DFT results

SrZn2Sb2 (space group P-3m1), neutral Sr vacancy, 30-atom cell by PBEsol → density of states within about 0.4 eV of the Fermi level 0.222 states/eV per atom
TiNbC2 (space group R-3m, #166), (11-20) slab, t_film = 9.3 Å by PBE → density of states within about 0.2 eV of the Fermi level 0.360 states/eV per atom
Al2TaNbO8 (space group Cm, #8) by PBEsol → hole mass (harmonic mean over directions) 2.779 m_e, shear modulus (Hill average) 79.92 GPa, Young's modulus (Hill average) 210.2 GPa, highest zone-centre vibration of the computed cell 935.0 cm⁻¹, energy of mixing from AlTaO4 and AlNbO4 in the C2/m structure 0.169 meV/atom, Poisson's ratio (Hill average) 0.315
LiNbS3 (space group R-3, #148) by LDA (remark: doubtful: it includes the strain energy of another functional's geometry) → energy of formation -1.2 eV/atom
CoNiAs2 (space group Pmma, #51) by PBE → volume 14 Å³/atom
wurtzite MgTe, Va_Mg[0] defect, magnesium-rich, 36 atoms/cell by SevenNet-0+D3(BJ) (machine-learned potential) → defect formation energy 2.2 eV
W3Mo2 (space group Fmmm) by PBEsol → density of states within about 0.4 eV of the Fermi level 0.568 states/eV per atom
ordered Ta0.2Nb0.8N (space group Amm2, #38), Cl_N defect (site 5 of 5), x_Cl = 20% by r2SCAN (remark: doubtful: it relaxed to a cell whose proportions differ from the given one's by over 8%) → density of states within about 0.4 eV of the Fermi level 0.302 states/eV per atom
HfSSe (space group P3m1, #156), 2D sheet, thickness 1 layer by HSE06 → calculated smallest direct gap 2.421 eV
Cs2SiCl2F4 (space group I4/mmm) by LDA (remark: doubtful: the cell and its end members may not have kept one structure) → energy of mixing from Cs2SiF6 and Cs2SiCl6 in the Fm-3m structure 11.37 meV/atom
Nb2Mo4IrPt (space group Pm, #6), Va_Nb[0] defect (site 1 of 2), 32-atom simulation cell, with respect to the elemental phases by LDA → defect formation energy 3.0 eV
L12 HfRh3, (111) slab, t_film = 6.8 Å by AM05 → density of states within about 0.2 eV of the Fermi level 1.200 states/eV per atom
GaAlN2 (space group Cm) by r2SCAN → lattice constant a 11.54 Å, lattice constant b 3.144 Å, lattice constant c 7.453 Å
L10 PdPt (space group P4/mmm, #123), (101) slab, t_film = 6.7 Å by r²SCAN+D3(BJ)-ATM → work function 5.5 eV
ordered Ge0.7Sn0.1Si0.2 (space group Imm2, #44) by PBEsol → mean distance from Sn to its 4 nearest neighbours 2.585 Å
cubic BN, Al_B defect, 1 of 27 replaced by PBE → lattice constant a 3.658 Å, mean distance from the doped site to its 4 nearest neighbours 1.757 Å, change in volume per atom 2.716 %
ordered ZnSe0.25S0.75 (space group P-43m, #215), Va_Se[0] defect, 32-atom simulation cell, with respect to the elemental phases by r2SCAN → defect formation energy 3.9 eV
Co5Ni (space group P2/m, #10), (001) slab, t_film = 18.0 Å by PBEsol → net moment 1.5 μB/atom
LiFeP (space group P4/nmm, #129) by r2SCAN (remark: doubtful: it includes the strain energy of another functional's geometry) → energy of formation -0.6 eV/atom
TaRu2Al (space group P4/mmm, #123), (110) slab, t_film = 8.8 Å by PET-MAD-S 1.6 (machine-learned potential) → surface energy 2.7 J/m2
WMoGeSi3 (space group P4mm, #99), (110) slab, t_film = 6.8 Å by PBEsol → density of states within about 0.2 eV of the Fermi level 0.647 states/eV per atom
PtNiGe2 (space group P21/m, #11), (010) slab, t_film = 3.6 Å by PBEsol → mean distance to the nearest neighbour 2.413 Å, distance between the film's outermost nuclei 2.729 Å, shortest distance between two atoms 2.383 Å
ordered Si0.5Ge0.5 (space group P3m1, #156), (11-20) slab, 8.0-Å-thick slab passivated with hydrogen by r²SCAN+SOC → ionization energy 4.8 eV
tetragonal PbTiO3, Va_Ti[0] defect, 30-site supercell by PBEsol → mean outward shift of the defect site's first shell of neighbours 0.194 Å, largest shift of a host atom 1.060 Å
Ti2TaCo6Al3 (space group Pmm2, #25) by MACE-MPA-0 (machine-learned potential) → volume 13 Å³/atom
scheelite-type LuVO4 (space group I41/a, #88), (001) slab, t_film = 11.0 Å by vdW-DF2 (remark: doubtful: it includes the strain energy of another functional's geometry) → surface energy 0.7 J/m2
Mn2NiZn (space group P4/mmm, #123), (110) slab, t_film = 6.1 Å by SevenNet-0 (machine-learned potential) → surface energy 1.4 J/m2
VAuZn2 (space group P4/mmm, #123) by PBEsol → lattice constant a 2.734 Å, lattice constant c 7.652 Å, density 10.99 g/cm³, mean distance to the nearest neighbour 2.686 Å, shortest distance between two atoms 2.670 Å
MnP-type IrSi (space group Pnma, #62), (100) slab, t_film = 11.1 Å by PBEsol → density of states within about 0.2 eV of the Fermi level 0.642 states/eV per atom
BeBr2 (space group Ibam) by PBE+D3(BJ) → volume 26 Å³/atom; vs experiment: volume 26.77 Å³/atom (diffraction)
chalcopyrite AgGaS2 (space group I-42d, #122) by PBEsol → volume 21 Å³/atom; vs experiment: volume 21.30 Å³/atom (diffraction)
ordered W0.8Mo0.2 (space group C2/m, #12), (110) slab, t_film = 12.7 Å by PBE → density of states within about 0.2 eV of the Fermi level 0.726 states/eV per atom